Within SCAN, tetragonal WSi2 [I4/mmm] is found to have a V/N of 13.3 Å3/atom. Experimentally, it has a volume of 13.48 Å³/atom (diffraction).

Ga2AlNSb2 [I-4m2] was studied in PET-MAD-S 1.6 (machine-learned potential), where its V/N equals 22.1 Å3/atom.

B2 NiGa was studied in r²SCAN, where its V/N equals 11.9 Å3/atom. Experimentally, it has a volume of 12.09 Å³/atom (diffraction).

Lu2CoAl8 [P4/mmm] (at 12 GPa) was studied in GGA-PBEsol, where its V/N equals 15.4 Å3/atom.

Within PET-OMAD-S (machine-learned potential), tetragonal ordered InAs$_{0.5}$P$_{0.5}$ [P-4m2, #115] (+1.2% (001) biaxial strain) is found to have a V/N of 27.0 Å3/atom.

K2TaVO6 [Fm-3m] was studied in GGA-PBE, where its V/N equals 12.1 Å3/atom.

orthorhombic ordered Ge$_{0.5}$Si$_{0.5}$O$_{2}$ [Cmmm, #65] (+2% uniaxial strain parallel to [001]) was studied in PET-OMat-S (machine-learned potential), where its V/N equals 8.9 Å3/atom.

orthorhombic Ag2 Co1 Cu1 [Ama2, #40] (-2% uniaxial strain parallel to [010]) was studied in EAM (force field), where its V/N equals 14.5 Å3/atom.

cubic ordered Cs$_{0.75}$Rb$_{0.25}$ [Fm-3m, #225] (-1% (111) biaxial strain) was studied in PW91, where its V/N equals 80.0 Å3/atom.

orthorhombic C3 O8 Pb1 [Immm, #71] was studied in GGA-PBEsol, where its V/N equals 11.0 Å3/atom.

Within GGA-PBE, orthorhombic phosphorus(III) oxide (P$_{2}$O$_{3}$) [Pccn, #56] is found to have a V/N of 15.3 Å3/atom. As measured, P2O3 (P21/m) has a volume of 16.60 Å³/atom (diffraction).

Within PET-OMat-S (machine-learned potential), rhombohedral ordered LiBr$_{0.5}$I$_{0.5}$ [R3m, #160] is found to have a V/N of 29.4 Å3/atom.